{"compound": "CoRhTiZn", "space_group": "F-43m", "system": "under 20 GPa pressure", "method": "PET-MAD-S 1.6 (machine-learned potential)", "remark": "without LO-TO splitting", "top zone-centre optical mode [1/cm]": 311}
{"compound": "AlCo4Ti", "space_group": "F-43m", "method": "MACE-MPA-0 (machine-learned potential)", "incompressibility [GPa]": 193}
{"compound": "PtTeCl2", "space_group": "P21/m", "method": "LDA", "theoretical VBM–CBM gap [eV]": 1.22}
{"compound": "Pd3PtAs8", "space_group": "R-3", "method": "PBEsol", "formation energy from the elements [eV/atom]": -0.41}
{"compound": "Ir3LaPt2", "space_group": "P6/mmm", "system": "same cell size and shape as LaIr3Ni2", "method": "optB88-vdW", "D(E) averaged from about 0.2 eV below to about 0.2 eV above EF [states/eV per atom]": 0.732}
{"compound": "MnPd2", "space_group": "Immm", "method": "MACE-MPA-0 (machine-learned potential)", "remark": "not the ground state", "incompressibility [GPa]": 138}
{"compound": "CuRhO2", "space_group": "C2/m", "experiment": "CuRhO2 (3-layer polytype, R-3m): band gap 1.9 eV (powder, absorption edge in diffuse reflectance)", "method": "PBEsol0", "theoretical VBM–CBM gap [eV]": 3.02}
{"compound": "LaO4P", "space_group": "I4_1/a", "system": "same cell size and shape as LaAsO4", "experiment": "unstrained LaO4P (P21/c): highest zone-centre phonon 1092 cm⁻¹ (powder, 295 K, infrared absorption)", "method": "r2SCAN", "remark": "without LO-TO splitting", "top zone-centre optical mode [1/cm]": 950}
{"compound": "YAgTe2", "space_group": "P2/m", "method": "r2SCAN", "average Te-site bond length (5 nearest neighbors) [Å]": 2.991}
{"compound": "As5GaIn4", "space_group": "I-4", "method": "r2SCAN", "frequency of the lowest Γ-point optical mode (negative values denote imaginary frequencies) [1/cm]": 64.88, "κl,avg (300 K) [W m-1 K-1]": 16.54, "lattice thermal conductivity perpendicular to the c axis at 300 K [W m-1 K-1]": 16.68, "lattice thermal conductivity κL along c at 300 K [W m-1 K-1]": 16.27, "directionally averaged lattice thermal conductivity at 300 K without isotope scattering [W m-1 K-1]": 16.57}
{"compound": "CdS2TeZn2", "space_group": "P3m1", "method": "LDA", "remark": "without LO-TO splitting", "top zone-centre optical mode [1/cm]": 331}
{"compound": "antiperovskite Co3InN", "system": "same cell size and shape as Co3PdN", "method": "PBEsol+DMFT", "maximum PM-phase persistent d-shell moment [μ_B]": 0.512, "highest instantaneous on-site magnetic moment of the d electrons [μ_B]": 1.481, "mass enhancement m*/m": 2.066}
{"compound": "AgBiOTe", "space_group": "Cmme", "system": "under 1.5 GPa pressure", "method": "HSE06", "frequency of the lowest Γ-point optical mode (negative values denote imaginary frequencies) [1/cm]": -33.88}
{"compound": "TiTe3", "space_group": "P21/m", "method": "optPBE-vdW", "D(E) averaged from about 0.4 eV below to about 0.4 eV above EF [states/eV per atom]": 0.404}
{"compound": "Hf3NbCN3", "space_group": "P4/mmm", "method": "r2SCAN", "formation energy from the elements [eV/atom]": -1.59}
{"compound": "AuTa", "space_group": "P4/mmm", "method": "TPSS", "D(E) averaged from about 0.2 eV below to about 0.2 eV above EF [states/eV per atom]": 0.702, "average electron speed at the Fermi level [10⁵ m/s]": 6.066}
{"compound": "Cl4H2LiRb", "space_group": "I422", "method": "PBEsol", "effective mass of electrons [mₑ]": 0.48}
{"compound": "Fe3Ge2Pb", "space_group": "P-6m2", "method": "LDA", "net spin moment [μB per atom]": 0.97}
{"compound": "As2Si2TaTi", "space_group": "P4mm", "method": "r2SCAN", "theoretical VBM–CBM gap [eV]": 0.00}
{"compound": "GeNbNi", "space_group": "F-43m", "method": "MACE-MPA-0 (machine-learned potential)", "frequency of the lowest Γ-point optical mode (negative values denote imaginary frequencies) [1/cm]": 188.5}
{"compound": "V5Mo3", "space_group": "Cmmm", "method": "HSE06", "formation energy from the elements [eV/atom]": -0.10}
{"compound": "alpha-F2Kr", "space_group": "I4/mmm", "system": "under 6 GPa pressure", "method": "HSE06+D3", "mean atomic volume [Å³/atom]": 15.2}
{"compound": "CuO2SSi", "space_group": "Pmc2_1", "method": "PBEsol+D3(BJ)", "D(E) averaged from about 0.4 eV below to about 0.4 eV above EF [states/eV per atom]": 0.296, "DOS spin polarization near EF [%]": -21.31, "maximum local spin moment [μ_B]": 0.223}
{"compound": "BaCaO2", "space_group": "P6_3/mmc", "method": "PBEsol", "formation energy from the elements [eV/atom]": -2.76}
{"compound": "O8P2SrZr", "space_group": "C2/m", "method": "r2SCAN", "effective mass of electrons [mₑ]": 1.93}
{"compound": "HgTe2Zn", "space_group": "Pmc2_1", "method": "SCAN0", "theoretical VBM–CBM gap [eV]": 1.67}
{"compound": "BaGa2MgZn", "space_group": "I-4m2", "method": "r2SCAN+D3(BJ)", "formation energy from the elements [eV/atom]": -0.37}
{"compound": "Au3In", "space_group": "Pmm2", "system": "same cell size and shape as Au3Ag", "method": "PBEsol", "e-ph coupling constant": 0.382, "electronic mean free path at T = 300 K [nm]": 14.06}
{"compound": "MgO6Sn2W", "space_group": "R3", "method": "r2SCAN", "remark": "doubtful", "theoretical Eg (direct) [eV]": 2.459}
{"compound": "Ag3Ga", "space_group": "Pm-3m", "system": "biaxially strained by +1.6% in the (111) plane", "method": "HSE06", "mean atomic volume [Å³/atom]": 17.7}
{"compound": "Pt2S2SeTe", "space_group": "P1", "method": "optB88-vdW", "mean atomic volume [Å³/atom]": 21.4}
{"compound": "CoCu", "space_group": "Amm2", "method": "r2SCAN", "mean atomic volume [Å³/atom]": 11.2}